First-principles data

At the r2SCAN level, Mo4InS8 [F-43m, no. 216] shows a theoretical bandgap of 0.4 eV.
According to HSE06, MoWPuNaO8 [I-4, no. 82] has a theoretical bandgap of 2.6 eV.
At the GW (G0W0@r²SCAN) level, SnAg2SrSe2S2 [C2, no. 5] shows a theoretical bandgap of 1.1 eV.
According to HSE06, TaCa4N4 [P-1, no. 2] has a theoretical bandgap of 1.0 eV.
At the HSE06 level, PtNa4O4 [C2/m, no. 12] shows a theoretical bandgap of 1.4 eV.
According to r2SCAN, BiK3F7 [Cm, no. 8] has a theoretical bandgap of 0.6 eV.
At the HSE06 level, PbCoPtO6 [P-31c] shows a theoretical bandgap of 0.5 eV.
According to HSE06, NpEr2K2Se6 [C2/m, no. 12] (remark: 4f levels left out) has a theoretical bandgap of 2.4 eV.
According to r²SCAN+rVV10, BiPdBa3 [P21/m, no. 11] has a theoretical bandgap of 0.0 eV.
According to HSE06, TaSr5N4F2 [Amm2, no. 38] has a theoretical bandgap of 1.0 eV.
According to HSE06, a random solid solution of Mn0.25Zn0.75Se [F-43m, no. 216] has a theoretical bandgap of 2.5 eV.
According to HSE06, Mg3FeO6 [R-3] has a theoretical bandgap of 0.2 eV.
At the HSE06 level, RbKBiF6 [P-31c] shows a theoretical bandgap of 1.5 eV.
Experiment gives SnAg8Se6 (Pmn21) a band gap of 0.83 eV (optical absorption edge). According to G0W0@HSE06, SnAg8Se6 [Pmn21, no. 31] (on the r2SCAN structure) (remark: it relaxed far from the starting structure) has a theoretical bandgap of 1.1 eV.
At the HSE06 level, BaMnAsO6 [P312] shows a theoretical bandgap of 0.4 eV.
According to GW (G0W0@r²SCAN), BaNi2P2O8 [R-3, no. 148] has a theoretical bandgap of 5.7 eV.